Calculated properties

| compound | symmetry | case | theory | theoretical maximum gap around the Fermi energy [eV] | theoretical HOMO-LUMO energy gap ΔEHL [eV] | experiment |
|---|---|---|---|---|---|---|
| r-BN | R3m | - | DD-r2SCANH | 6.530 | 6.530 | optical gap = 5.95 eV (3-layer polytype, 8 K, micro-photoluminescence) |
| Cd2ZnSeTe2 | I-4m2 | neutral Te-on-Se antisite, 30-atom cell | LDA | 0.439 | 0.439 | - |